Simulation summary

Within Stillinger-Weber (force field), ZnSe (under biaxial strain of +2.4% in the (001) plane, other dimensions fixed) (remark: without LO-TO splitting) is found to have a highest zone-center phonon of 325 cm⁻¹. In experiments on unstrained ZnSe (zinc blende, F-43m), the highest zone-centre phonon is 205 cm⁻¹ (powder, 300 K, Raman scattering).

RhIrAgCu [P3m1] was studied in DFT (PBEsol), where its phonon-limited resistivity at 300 K equals 12.1 μΩ cm.

PtS [P42/mmc] (+3% [001] uniaxial strain) was studied in GLLB-SC, where its calculated smallest direct gap equals 0.905 eV. Measurements on unstrained PtS (P42/mmc) find a band gap of 0.64 eV (thermal gap).

Ru4AlSi3 [Im-3m] was studied in DFT (PBEsol) (remark: doubtful: the cell and its end members may not have kept one structure), where its energy of mixing from RuAl and RuSi in the Pm-3m structure equals -42.66 meV/atom.